Calculated properties

zinc-blende SiGe (F-43m), at 1.5 GPa | Tersoff (force field) | volume per atom 20.9 Å^3/atom
hexagonal KBaAs (P6_3/mmc) | optPBE-vdW | volume per atom 33.9 Å^3/atom
SnGe3 (Cm) | r2SCAN | volume per atom 25.7 Å^3/atom
chalcopyrite ZnGeAs2 (I-42d), +2.4% biaxial strain in the (001) plane | Hartree-Fock | volume per atom 24.7 Å^3/atom [experiment: unstrained ZnGeAs2 (I-42d): volume 22.40 Å³/atom (diffraction)]
tetragonal Ir2AgAuSn8 (I4/mmm) | r2SCAN+SOC | volume per atom 23.2 Å^3/atom
AlB2-type TiB2 | r2SCAN+D3(BJ) | volume per atom 8.4 Å^3/atom [experiment: volume 8.55 Å³/atom (diffraction)]
rhombohedral TaNb2Au6 (R-3m) | r2SCAN | volume per atom 17.2 Å^3/atom
trigonal Hf2C (P-31m) | PBEsol | volume per atom 15.8 Å^3/atom